Computed values

PET-OMAD-S+D3(BJ) (machine-learned potential) run on trigonal C₆Si₅Sn (P3m1) finished: volume = 11.0 Å³/atom
DFT (PBE) run on tetragonal ordered Mg₀.₂₅Zn₀.₇₅O (I-42m), under biaxial strain of +1.5% in the (100) plane finished: volume = 12.4 Å³/atom
DFT (PBEsol) run on trigonal AlGa₃In₂N₆ (P3m1) finished: volume = 12.5 Å³/atom
r2SCAN meta-GGA run on tetragonal BInSb₂ (P-4m2), uniaxial strain ∥ [001]: +1.5% finished: volume = 26.1 Å³/atom
MACE-MPA-0 (machine-learned potential) run on monoclinic N₃NbTa₅ (Cm), under biaxial strain of +2% in the (001) plane finished: volume = 13.9 Å³/atom
SevenNet-l3i5 (machine-learned potential) run on monoclinic Bi₄IO₄P (C2/m), under biaxial strain of +2% in the (010) plane finished: volume = 21.0 Å³/atom
PET-OMat-S (machine-learned potential) run on cubic BaSnO3 (Pm-3m) finished: volume = 14.7 Å³/atom; vs experiment: volume 13.87 Å³/atom (diffraction)
DFT (PBE) run on gamma-Si3N4 (Fd-3m) finished: volume = 8.5 Å³/atom; vs experiment: Si3N4 (P63/m): volume 10.40 Å³/atom (295 K, diffraction)
DFT-LDA run on hexagonal AlB₃N₄ (P-6m2) finished: volume = 9.9 Å³/atom
MACE-MPA-0 (machine-learned potential) run on monoclinic Co₄NiPtRu₂ (P2/m), under biaxial strain of -1.5% in the (010) plane finished: volume = 12.3 Å³/atom
DFT (PBE) run on SrCu2Ga (R-3m) finished: volume = 21.3 Å³/atom; vs experiment: volume 20.96 Å³/atom (diffraction)
PET-MAD-S 1.6 (machine-learned potential) run on rhombohedral sodium tetrachloroindate (NaInCl₄) (R-3m), external pressure of 3 GPa finished: volume = 22.3 Å³/atom
DFT (PBEsol) run on tetragonal S₂SnZn (P4/mmm) finished: volume = 19.8 Å³/atom
MACE-MPA-0 (machine-learned potential) run on orthorhombic TiW (Cmmm), under biaxial strain of -1% in the (001) plane finished: volume = 15.9 Å³/atom
revPBE run on simple cubic Ge (Pm-3m) finished: volume = 20.3 Å³/atom; vs experiment: Ge (Fd-3m): volume 22.63 Å³/atom (298 K, diffraction)
r2SCAN meta-GGA run on KLaHf2O6 (P4/mmm) finished: volume = 13.7 Å³/atom
DFT (PBEsol) run on orthorhombic CNNb₂ (Pmm2) finished: volume = 10.8 Å³/atom
DFT-LDA run on trigonal Cd₂Hg₂S₃Se (P3m1), under biaxial strain of -1% in the (10-10) plane finished: volume = 25.1 Å³/atom
DFT (PBEsol) run on tetragonal lead zirconate titanate 50/50 (Pb₂ZrTiO₆) (P4mm), under biaxial strain of +0.8% in the (001) plane finished: volume = 13.5 Å³/atom
PET-MAD-S 1.6 (machine-learned potential) run on tetragonal BaFLiTe (P4/nmm), under biaxial strain of -1.6% in the (110) plane finished: volume = 24.3 Å³/atom
PET-OMat-S+D3(BJ) (machine-learned potential) run on orthorhombic ordered Hf₀.₅Zr₀.₅O₂ (Pmmn), uniaxial strain ∥ [100]: +0.5% finished: volume = 11.2 Å³/atom
PET-OMat-S (machine-learned potential) run on Pb4SnSeTe4 (R3m) finished: volume = 33.9 Å³/atom
DFT (PBEsol) run on Ba3Mo2O7 (I4/mmm) finished: volume = 14.3 Å³/atom
MACE-MPA-0 (machine-learned potential) run on rhombohedral Bi₂HfMgO₆ (R3) finished: volume = 14.0 Å³/atom
MACE-MPA-0 (machine-learned potential) run on γ-lithium orthophosphate, under biaxial strain of -1% in the (001) plane finished: volume = 10.2 Å³/atom; vs experiment: unstrained Li3PO4 (Pnma): volume 9.89 Å³/atom (diffraction)
DFT (PBEsol) run on orthorhombic Ag₃Au₂In₃ (Pmm2), uniaxial strain ∥ [100]: -1.5% finished: volume = 18.6 Å³/atom
SevenNet-0 (machine-learned potential) run on orthorhombic FeNi₂Pt (Pmm2), under biaxial strain of -3% in the (001) plane finished: volume = 12.2 Å³/atom
PET-OMat-S (machine-learned potential) run on orthorhombic AlAs₂Ga₂P (Imm2) finished: volume = 22.7 Å³/atom
DFT (PBE) run on D023 hafnium trialuminide finished: volume = 17.2 Å³/atom
DFT (PBE) run on delafossite CoO₂Pd (R-3m), uniaxial strain ∥ [11-20]: +2.4% finished: volume = 10.7 Å³/atom
DFT (PBEsol) run on monoclinic Hf₅N₆Zr (P2/m), uniaxial strain ∥ [010]: +0.5% finished: volume = 11.4 Å³/atom
DFT (PBE) run on orthorhombic MoNbSi₈Ti₂ (Pmm2) finished: volume = 14.5 Å³/atom